ordered Ge0.5Si2.5N4 (space group #82), gallium atom occupying a silicon lattice site (Ga_Si) (site 2 of 2), 1 of 20 replaced
functional: r²SCAN
computed widest gap near the Fermi level: 3.999 eV
computed gap between filled and empty levels: 0.000 eV

ordered Sn0.125Si0.375Ge0.5 (space group #215), neutral vacant germanium site (Va_Ge), 32-atom host supercell, chemical potentials taken from the elemental phases
functional: r²SCAN
formation energy: 2.41 eV

Ca4Zr4S7O5 (space group #1)
functional: SevenNet-l3i5 (machine-learned potential)
elastic Debye temperature: 338.7 K

arsenous iodide (AsI3) (space group #148)
functional: PBE0
computed band gap: 3.37 eV
experimental value: band gap = 2.54 eV (single crystal, linear extrapolation to 0 K)

fcc hafnium metal, (110) facet, thickness t = 4.7 Å
functional: rSCAN
work function: 3.53 eV
experimental value: Hf (P63/mmc): work function = 3.53 eV (thermionic)

ordered Hf0.5Ti0.5O2 (space group #13), (001) facet, thickness t = 7.7 Å
functional: MACE-MPA-0+D3(BJ) (machine-learned potential)
surface energy: 1.32 J/m²

Ta2NbN3 (space group P-62c)
functional: LDA
computed band gap: 0.00 eV

Sb2SSeTe (space group Pm), sheet, 1 layer
functional: PBE+D3(BJ)
computed smallest direct gap: 0.966 eV

BST 50/50 (BaSrTi2O6) (space group #25)
functional: PBEsol
mean electronic relative permittivity: 6.214
long-wavelength refractive index (mean over directions): 2.493
experimental value: Ba0.5Sr0.5TiO3 (alloy, Pm-3m): electronic permittivity = 5.72 (298 K, square of refractive index, film deposited at 40% OMR, refractive index squared), refractive index = 2.37 (film, at 600 nm, 298 K)

antiperovskite Na3OCl, neutral vacant oxygen site (Va_O), 35-atom host supercell, chemical potentials taken from the elemental phases
functional: BLYP
remark: doubtful: it includes the strain energy of another functional's geometry
formation energy: 5.66 eV

Sc3BIn (space group R-3m), N substituting for B, 1 in 7
functional: PET-OMat-S (machine-learned potential)
substitution energy: -4.12 eV

Ga4AlAs4Sb (space group #8)
functional: PBEsol
formation energy: -0.28 eV per atom

Zr3SiO8 (space group #65), antimony atom occupying a zirconium lattice site (Sb_Zr) (site 2 of 2), 1 of 6 replaced
functional: r²SCAN
substitution energy: 7.27 eV

Fe4Co (space group #12), (100) facet, thickness t = 6.9 Å
functional: r²SCAN
remark: doubtful
computed band gap: 0.00 eV

ZrMo2N3 (space group #182)
functional: LDA
volume: 10.3 Å³ per atom

Sn2Si3C4Ge (space group #160), (11-20) facet, thickness t = 5.1 Å
functional: PBEsol
mean distance to the nearest neighbour: 1.966 Å
distance between the film's outermost nuclei: 4.785 Å
shortest distance between two atoms: 1.599 Å

In2GaP2As (space group Imm2), (010) surface, 6.1 Å film
functional: PBE
ionization energy: 4.88 eV

rutile tin(IV) oxide, (100) facet, thickness t = 9.5 Å
functional: LDA
electron affinity: 6.76 eV
experimental value: SnO2 (P42/mnm): electron affinity = 4.3 eV

Ge3C (space group #156)
functional: PBEsol
formation energy: 0.57 eV per atom

monoclinic AlGaO3 (space group #12)
functional: PBEsol
volume: 10.1 Å³ per atom

B3P2As (space group #119)
functional: PBEsol
remark: doubtful
static dielectric constant: 9.7

zinc-blende CdS (space group F-43m)
functional: Stillinger-Weber (force field)
volume: 24.8 Å³ per atom
experimental value: volume = 24.81 Å³/atom (diffraction)

barium selenite (BaSeO3) (space group #11)
functional: PBEsol
formation energy: -2.00 eV per atom
experimental value: formation enthalpy = -1040.6 kJ/mol (single crystal, 298 K)

AlGa2B3N6 (space group #8), (010) facet, thickness t = 4.3 Å
functional: r²SCAN
electron affinity: 3.99 eV